WC gives HfRu2Sn (Fm-3m) (on the lattice of TiRu2Sn) a computed energy band gap of 0.00 eV.
r2SCAN meta-GGA predicts that Sc3SiO (P4/mbm) has a computed energy band gap of 0.00 eV.
GW (G0W0@HSE06) predicts that GaAl3PAs3 (R3m) has a computed energy band gap of 2.27 eV.
HSE06 hybrid DFT predicts that TiAl3-type Pd3In (I4/mmm) (uniaxially strained by +2.25% along [110]) has a computed energy band gap of 0.00 eV.
DFT-LDA predicts that Ti3Co2Cu (P4/mmm) ((001)-plane biaxial strain: -1.5%) has a computed energy band gap of 0.00 eV.
HSE06 hybrid DFT predicts that Ag3In2I5 (C2/m) has a computed energy band gap of 2.00 eV.
MN15-L predicts that Heusler Fe2GaV has a computed energy band gap of 0.19 eV.
HSE06 hybrid DFT predicts that NiAu2CuSn2 (Immm) (uniaxially strained by +1.5% along [001]) has a computed energy band gap of 0.00 eV.
rev-vdW-DF2 gives Mg2Sn3S5 (R-3m) a computed energy band gap of 0.00 eV.
r2SCAN meta-GGA gives Si3C (P3m1) (P = 12 GPa) a computed energy band gap of 0.00 eV.
HSE06 hybrid DFT predicts that Zn4Sn2TeSe5 (C2/m) has a computed energy band gap of 0.00 eV.
r2SCAN+rVV10 predicts that CsClF6 (R-3m) (+2% [11-20] uniaxial strain, lateral dimensions fixed) has a computed energy band gap of 3.43 eV.
N12-SX predicts that SnZnSe2 (R3m) (P = 1 GPa) has a computed energy band gap of 1.00 eV.
HSEsol gives YPt2Ga3 (P6/mmm) a computed energy band gap of 0.00 eV.
rev-vdW-DF2 predicts that Na2InSbBr6 (R3) has a computed energy band gap of 1.96 eV.
HSE03 gives Ba2TaSnO6 (P4/mmm) (at 12 GPa) a computed energy band gap of 0.00 eV.
GGA-PBEsol gives SnGe2O6 (Ima2) a computed energy band gap of 2.16 eV.
B3LYP gives Sc3AlN4 (Pm-3m) (uniaxially strained by -1.5% along [001]) a computed energy band gap of 1.84 eV.
GGA-PBEsol gives CaCd2ZnSe4 (R3m) a computed energy band gap of 0.77 eV.
revM06 gives silicon monophosphide (P-3m1) ((0001)-plane biaxial strain: +2%) a computed energy band gap of 2.07 eV. Measurements on unstrained SiP (Cmc21) find a band gap of 1.71 eV.
B3PW91 gives BaAg2TiF8 (P2/m) ((100)-plane biaxial strain: -1.5%) a computed energy band gap of 3.74 eV.
HSE06 hybrid DFT gives Ga4As2PSb (I-4) a computed energy band gap of 1.18 eV.
LAK gives HfPd2Al (P4/mmm) a computed energy band gap of 0.00 eV. As measured, HfPd2Al (L2_1, Fm-3m) has a band gap of 0 eV (a metal, no gap).
HSE06 hybrid DFT gives V2WMoSi4 (Pmm2) (remark: doubtful: it relaxed to a cell whose proportions differ from the given one's by over 8%) a computed energy band gap of 0.00 eV.
M06 gives BaCaAg4S4 (C2/m) a computed energy band gap of 2.42 eV.
GGA-PBEsol predicts that Nb2ZnC (P63/mmc) has a computed energy band gap of 0.00 eV.
optB86b-vdW gives B2 TiCu (Pm-3m) a computed energy band gap of 0.00 eV.
vdW-DF2 gives Pt3Ag (C2/m) a computed energy band gap of 0.00 eV.
TASK predicts that orthorhombic lithium magnesium nitride has a computed energy band gap of 3.61 eV. Experiment gives LiMgN (alloy, Fm-3m) a band gap of 3.3 eV.
optB88-vdW gives NaSrInF6 (P312) (P = 2.5 GPa) a computed energy band gap of 5.44 eV.
GGA-PBEsol predicts that AgCuGa2O4 (P-6m2) (-3.6% biaxial strain in the (0001) plane) has a computed energy band gap of 0.44 eV.
HSEsol predicts that In2GaTe2Se (P-3m1) ((11-20)-plane biaxial strain: +1.5%) has a computed energy band gap of 0.00 eV.